Calculations on orthorhombic lithium ozonide in Imm2 with PET-OMat-S (machine-learned potential) (remark: doubtful: it relaxed to a cell whose proportions differ from the given one's by over 8%) yield an average volume per atom of 10.3 A^3/atom. When LiO3 (Imm2) is measured, the volume is 9.78 Å³/atom (diffraction).

With SevenNet-l3i5+D3(BJ) (machine-learned potential), we obtain for tetragonal SnTiBa2O6 in P4/mmm an average volume per atom of 13.6 A^3/atom.

Calculations on hexagonal Ag6La2Ca in P6/mmm with DFT-HSE06 yield an average volume per atom of 25.1 A^3/atom.

With r2SCAN+rVV10, we obtain for SnGeSTe in Pm an average volume per atom of 26.5 A^3/atom.

Calculations on triclinic SnGe2Si2 in P1 with DFT-r2SCAN yield an average volume per atom of 23.8 A^3/atom.

Calculations on MgHg2S3 in Cm with DFT-PBEsol yield an average volume per atom of 24.4 A^3/atom.

With PET-OMat-S (machine-learned potential), we obtain for tetragonal MoW2Ta in P4mm an average volume per atom of 16.5 A^3/atom.

With DFT-PBEsol, we obtain for trigonal Al5Ni in P-3m1 an average volume per atom of 14.8 A^3/atom.

With DFT-PBEsol, we obtain for InAl4AsSb4 in R3m an average volume per atom of 28.9 A^3/atom.

Calculations on tetragonal Y3Ge2 in P4/mbm with DFT-PBEsol yield an average volume per atom of 23.6 A^3/atom.

With rev-vdW-DF2, we obtain for monoclinic Pt3Nb2S2Se8 in C2/m an average volume per atom of 20.9 A^3/atom.

Calculations on hexagonal Pt3Mo in P63/mmc with DFT-PBEsol yield an average volume per atom of 15.0 A^3/atom.

Calculations on orthorhombic SnInAg4Sb2 in Pmm2 with OFR2 yield an average volume per atom of 22.0 A^3/atom.

With DFT-PBEsol, we obtain for monoclinic Zn2PdAg3Si4 in C2 an average volume per atom of 17.0 A^3/atom.

Calculations on BaGeP2 in I-42d with DFT-HSE06 yield an average volume per atom of 25.9 A^3/atom.

With MACE-MPA-0+D3(BJ) (machine-learned potential), we obtain for tetragonal CuAsO4 in I41md an average volume per atom of 9.8 A^3/atom.

Calculations on MgLa2Co2 in C2/m with DFT-r2SCAN yield an average volume per atom of 22.0 A^3/atom.

With DFT-PBEsol, we obtain for RbCaF3 in P4/mbm an average volume per atom of 17.3 A^3/atom. In experiments on RbCaF3 (Pm-3m), the volume is 17.56 Å³/atom (diffraction).

Calculations on orthorhombic IrPdTe3 in Cmc21 with BEEF-vdW yield an average volume per atom of 24.3 A^3/atom.

With PET-MAD-S 1.6 (machine-learned potential), we obtain for rhombohedral Ag3Ti3S8 in R-3m an average volume per atom of 20.0 A^3/atom.

Calculations on cubic Ag3PSe4 in P-43m with N12 yield an average volume per atom of 24.9 A^3/atom.

With DFT-PBEsol, we obtain for TiAl6 in C2/m an average volume per atom of 16.2 A^3/atom.

Calculations on tetragonal AlCu2Sc3 in P4/mmm with PET-OMat-S (machine-learned potential) yield an average volume per atom of 18.0 A^3/atom.

Calculations on orthorhombic Ni8Pd2Co4FeMn in Fmmm with MACE-MPA-0 (machine-learned potential) yield an average volume per atom of 11.7 A^3/atom.

Calculations on orthorhombic BiCu3Te4 in Fmm2 with DFT-r2SCAN yield an average volume per atom of 28.6 A^3/atom.

Calculations on tetragonal magnesium telluride in P42/mnm with DFT-PBEsol yield an average volume per atom of 34.8 A^3/atom. Measurements on MgTe (P63mc) find a volume of 33.00 Å³/atom (diffraction).

Calculations on orthorhombic Al2GaRu3 in Cmmm with SevenNet-0 (machine-learned potential) yield an average volume per atom of 13.7 A^3/atom.

With DFT-PBEsol, we obtain for BaSnS3 in C2/m an average volume per atom of 27.6 A^3/atom.

With r2SCAN+D4, we obtain for rhombohedral AlGa2InO6 in R-3 an average volume per atom of 10.4 A^3/atom.

With PET-MAD-S 1.6 (machine-learned potential), we obtain for TaIrGe in F-43m an average volume per atom of 18.0 A^3/atom.

With DFT-r2SCAN, we obtain for cubic TaGe in P213 an average volume per atom of 16.7 A^3/atom.

With DFT-r2SCAN, we obtain for BeHgS2 in I-42d an average volume per atom of 19.3 A^3/atom.